First-principles data

With GGA-PBEsol, we obtain for Sc2Co3In (P63/mmc) a bulk modulus of 126 GPa. Calculations on åkermanite (Ca2MgSi2O7) with SevenNet-0 (machine-learned potential) yield a bulk modulus of 84 GPa. In the lab, it shows a bulk modulus of 99 GPa (powder, synchrotron X-ray diffraction below about 1.7 GPa). With PET-OMat-S (machine-learned potential), we obtain for Cs2Rh2NiS4 (Cmcm) a bulk modulus of 23 GPa. With r²SCAN+rVV10, we obtain for FeI3 (C2/m) (remark: doubtful: the cell is unstable against strain in DFT) a bulk modulus of 16 GPa. With SevenNet-l3i5 (machine-learned potential), we obtain for Ag2AuIn4 (C2/m) (same cell size and shape as Pd2AuIn4) a bulk modulus of 78 GPa. Calculations on NiLu2S4 (Fd-3m) with PET-OMat-S (machine-learned potential) (remark: not the ground state) yield a bulk modulus of 63 GPa. Calculations on FeRh4Zn2Sn (P4/mmm) with DFT-LDA yield a bulk modulus of 224 GPa. Calculations on Pd8In (I4/mmm) with PET-OMat-S (machine-learned potential) yield a bulk modulus of 146 GPa. With HSE06 hybrid DFT, we obtain for ZnAl2Te4 (P-42m) a bulk modulus of 36 GPa. Calculations on Sb4N6Se (Pnnm) with r2SCAN meta-GGA yield a bulk modulus of 33 GPa. With GGA-PBEsol, we obtain for γ''-FeN a bulk modulus of 302 GPa. In experiments on FeN (P63/mmc), the bulk modulus is 185 GPa (single crystal, single-crystal synchrotron XRD in a diamond anvil cell). With PET-MAD-S 1.6 (machine-learned potential), we obtain for Fr2HfH6 (P-3m1) a bulk modulus of 11 GPa. With MACE-MPA-0 (machine-learned potential), we obtain for Zr3PtGa5 (P-62m) a bulk modulus of 124 GPa. Calculations on MnAgGa2Te4 (I-42m) with PET-OMat-S (machine-learned potential) yield a bulk modulus of 35 GPa. Calculations on Pt2NiAl4 (R-3m) with GGA-PBEsol yield a bulk modulus of 164 GPa. With GGA-PBEsol, we obtain for LaTiP2 (R-3m) a bulk modulus of 106 GPa. Calculations on LuBiO3 (R3c) with GGA-PBEsol yield a bulk modulus of 93 GPa. Calculations on IrCoNi4Al6 (I4mm) with r2SCAN meta-GGA yield a bulk modulus of 190 GPa. Calculations on Y3RuGa3Ge2 (P-62m) with PET-MAD-S 1.6 (machine-learned potential) yield a bulk modulus of 82 GPa. Calculations on In4B2As5Sb (P3m1) with BEEF-vdW yield a bulk modulus of 51 GPa. Calculations on Pt2Tl3 (P-3m1) with r2SCAN meta-GGA yield a bulk modulus of 88 GPa. Calculations on Ba2SrMoO6 (Fm-3m) with GGA-PBEsol yield a bulk modulus of 115 GPa. Calculations on Mn4SnC2As (P-6m2) with GGA-PBEsol (remark: not the ground state) yield a bulk modulus of 188 GPa. Calculations on CoPd7 (I4/mmm) with EAM (force field) yield a bulk modulus of 200 GPa.